DFT results

When Ga1 In1 Lu3 N5 (space group R3m) is calculated with SevenNet-l3i5 (machine-learned potential), the arithmetic mean of the Voigt and Reuss shear moduli is 81.48 GPa, the Young's modulus (Voigt–Reuss–Hill average) is 214.2 GPa, the elastic stiffness coefficient c<sub>11</sub> is 324.2 GPa, the elastic stiffness coefficient c<sub>12</sub> is 153.4 GPa, the elastic stiffness coefficient c<sub>13</sub> is 112.0 GPa and the elastic stiffness coefficient c<sub>33</sub> is 327.8 GPa.
We ran PET-MAD-S 1.6 (machine-learned potential) on Ag1 B4 C4 Li3 (space group P2/m) and found that its arithmetic mean of the Voigt and Reuss shear moduli is 64.95 GPa, its Young's modulus (Voigt–Reuss–Hill average) is 170.2 GPa, its Poisson's ratio ν<sub>H</sub> in the Hill approximation is 0.310, its polycrystalline longitudinal elastic wave velocity v<sub>l</sub> is 8.045 km s⁻¹, its transverse elastic wave velocity in the polycrystal is 4.222 km s⁻¹ and its Debye temperature from elastic constants is 692.8 K.
When MgMnTe2 (space group P-4m2) is calculated with PET-OMat-S (machine-learned potential), the arithmetic mean of the Voigt and Reuss shear moduli is 11.27 GPa, the Young's modulus (Voigt–Reuss–Hill average) is 30.69 GPa, the Poisson's ratio ν<sub>H</sub> in the Hill approximation is 0.361, the polycrystalline longitudinal elastic wave velocity v<sub>l</sub> is 3.524 km s⁻¹, the transverse elastic wave velocity in the polycrystal is 1.642 km s⁻¹ and the Debye temperature from elastic constants is 171.3 K.
We ran SevenNet-l3i5 (machine-learned potential) on Co6 Ga6 Mg1 (space group P6/mmm) and found that its arithmetic mean of the Voigt and Reuss shear moduli is 52.39 GPa, its Young's modulus (Voigt–Reuss–Hill average) is 140.3 GPa, its elastic stiffness coefficient c<sub>11</sub> is 214.6 GPa, its elastic stiffness coefficient c<sub>12</sub> is 119.3 GPa, its elastic stiffness coefficient c<sub>13</sub> is 88.50 GPa and its elastic stiffness coefficient c<sub>33</sub> is 290.1 GPa.
When FeSi-type RuSi is calculated with PBE, the arithmetic mean of the Voigt and Reuss shear moduli is 100.7 GPa, the Young's modulus (Voigt–Reuss–Hill average) is 259.9 GPa, the elastic stiffness coefficient c<sub>11</sub> is 292.8 GPa, the elastic stiffness coefficient c<sub>12</sub> is 163.3 GPa and the elastic stiffness coefficient c<sub>44</sub> is 135.4 GPa.
Experimentally, Te (P3121) has a shear modulus of 16.7 GPa (polycrystal, 298 K), a Young's modulus of 39 GPa, a C11 of 34.4 GPa (trigonal, single crystal, 298 K), a C12 of 8.45 GPa (single crystal) and a C13 of 25 GPa (single crystal, 295 K, sound velocity). When trigonal Te is calculated with r²SCAN+D4, the arithmetic mean of the Voigt and Reuss shear moduli is 14.23 GPa, the Young's modulus (Voigt–Reuss–Hill average) is 34.67 GPa, the elastic stiffness coefficient c<sub>11</sub> is 27.55 GPa, the elastic stiffness coefficient c<sub>12</sub> is 6.71 GPa and the elastic stiffness coefficient c<sub>13</sub> is 20.50 GPa.
When N2 Ta1 V1 (space group P3m1) is calculated with PET-OMAD-S (machine-learned potential), the arithmetic mean of the Voigt and Reuss shear moduli is 53.34 GPa, the Young's modulus (Voigt–Reuss–Hill average) is 149.0 GPa, the elastic stiffness coefficient c<sub>11</sub> is 334.8 GPa, the elastic stiffness coefficient c<sub>12</sub> is 246.4 GPa, the elastic stiffness coefficient c<sub>13</sub> is 157.5 GPa and the elastic stiffness coefficient c<sub>33</sub> is 377.6 GPa.
When Ge1 Mo1 Si1 (space group I4mm) is calculated with MACE-MPA-0 (machine-learned potential), the arithmetic mean of the Voigt and Reuss shear moduli is 143.7 GPa, the Young's modulus (Voigt–Reuss–Hill average) is 344.1 GPa, the elastic stiffness coefficient c<sub>11</sub> is 381.8 GPa, the elastic stiffness coefficient c<sub>12</sub> is 116.4 GPa, the elastic stiffness coefficient c<sub>13</sub> is 84.60 GPa and the elastic stiffness coefficient c<sub>33</sub> is 372.0 GPa.